{"formula": "Ga₂LuN₁₂Sc₈Y", "sg": "C2/m", "xc": "PET-OMat-S (machine-learned potential)", "remark": "without LO-TO splitting", "highest zone-center phonon frequency [cm⁻¹]": 681}
{"formula": "BaFe₂I₂P₂", "sg": "Immm", "case": "collinear AFM, moments changing sign from one (100) plane to the next", "xc": "DFT (PBEsol)", "calculated band gap [eV]": 0.00}
{"formula": "NbO₆Pb₂Ti", "sg": "P4/mmm", "xc": "DFT (PBEsol)", "bulk modulus [GPa]": 191}
{"formula": "SrYGaO4", "sg": "I4mm", "case": "at 8 GPa", "xc": "DFT (PBE)", "hole mass (harmonic mean over directions) [m_e]": 1.892}
{"formula": "O₆PbSn₂Sr", "sg": "Amm2", "xc": "MACE-MPA-0 (machine-learned potential)", "volume [Å³ per atom]": 14.1}
{"formula": "As₂Ga₂In₃P₃", "sg": "Imm2", "xc": "DFT (LDA)", "remark": "doubtful: it includes the strain energy of another functional's geometry", "formation energy [eV per atom]": -0.23}
{"formula": "Ag₂CuSn", "sg": "Pmm2", "case": "+2% [010] uniaxial strain", "xc": "DFT (PBEsol)", "calculated band gap [eV]": 0.00}
{"formula": "AlAs₂Ga", "sg": "Cm", "xc": "DFT (PBEsol)", "volume [Å³ per atom]": 22.8}
{"formula": "Cd₂Te₃Zn", "sg": "Imm2", "case": "+0.75% [001] uniaxial strain", "xc": "MACE-MPA-0 (machine-learned potential)", "lowest optical phonon at the zone centre (negative if imaginary) [cm⁻¹]": 35.87}
{"formula": "Ge₃Ni₄Si", "sg": "Pm", "case": "(001) biaxial strain, ε = +1%", "xc": "DFT (PBE)", "longest distance from Ge to its first shell of neighbours [Å]": 2.874, "strain normal to the (001) plane [%]": -1.079}
{"formula": "S₂Se₄Zr₃", "case": "two-dimensional crystal", "xc": "HSE06@PBE", "electron affinity [eV]": 4.74}
{"formula": "cubic GaMo₄Se₈", "xc": "DFT (r2SCAN)", "remark": "doubtful: it includes the strain energy of another functional's geometry", "formation energy [eV per atom]": -0.68}
{"formula": "Bi₂MnSe₄", "sg": "C2/m", "case": "-1.5% (001) biaxial strain, out-of-plane dimension fixed", "xc": "DFT (PBEsol)", "largest spin moment on one atom [μB]": 4.043, "energy relative to the unstrained cell [meV/atom]": 4.625, "mean in-plane stress, positive in tension [GPa]": -1.840, "experiment": "unstrained Bi2MnSe4 (C2/m): ordered moment 3.45 μB (single crystal, for Mn, 4.2 K, single-crystal neutron diffraction)"}
{"formula": "Sc₂SeTe", "sg": "P3m1", "xc": "DFT (LDA)", "density of states within about 0.4 eV of the Fermi level [states/eV per atom]": 0.582}
{"formula": "Nb₃S₇TaTe", "sg": "Cm", "xc": "vdW-DF-cx", "volume [Å³ per atom]": 20.2}
{"formula": "CsH₂Rb", "sg": "R3̄m", "xc": "PET-OMat-S (machine-learned potential)", "formation energy [eV per atom]": -0.18}
{"formula": "CuFePt2F12", "sg": "P-1", "case": "-2.25% uniaxial strain along [100], other dimensions held", "xc": "DFT (PBEsol)", "net magnetic moment [μB per atom]": 0.31}
{"formula": "NiAs-type BaO", "xc": "rigid-ion Morse (force field)", "volume [Å³ per atom]": 20.9}
{"formula": "GaInP₂", "sg": "Cm", "case": "P = 1.5 GPa", "xc": "DFT (PBEsol)", "longest distance from Ga to its first shell of neighbours [Å]": 2.372, "change in volume [%]": -1.896}
{"formula": "Ba₂O₆SnZr", "sg": "Fm3̄m", "case": "+1.5% [111] uniaxial strain", "xc": "HSE06@PBE", "calculated band gap [eV]": 5.46, "experiment": "unstrained BaZr0.5Sn0.5O3 (alloy, Pm-3m): band gap 4.2 eV (UV-vis diffuse reflectance at room temperature)"}
{"formula": "V2Se3Te", "case": "sheet", "xc": "hybrid DFT (HSE06)", "remark": "doubtful", "ionization potential [eV]": 5.40}
{"formula": "PtCo3Si4", "sg": "R3", "xc": "MACE-MPA-0 (machine-learned potential)", "lowest optical phonon at the zone centre (negative if imaginary) [cm⁻¹]": 102.5}
{"formula": "CdHgS₅Zn₃", "sg": "R3m", "case": "(0001) biaxial strain, ε = +1.6%", "xc": "PET-OMat-S (machine-learned potential)", "energy relative to the unstrained cell [meV/atom]": 3.880, "mean in-plane stress, positive in tension [GPa]": 1.673}
{"formula": "ilmenite-type LiNbO₃", "sg": "R3̄", "xc": "AM05", "volume [Å³ per atom]": 11.2, "experiment": "volume 11.26 Å³/atom (diffraction)"}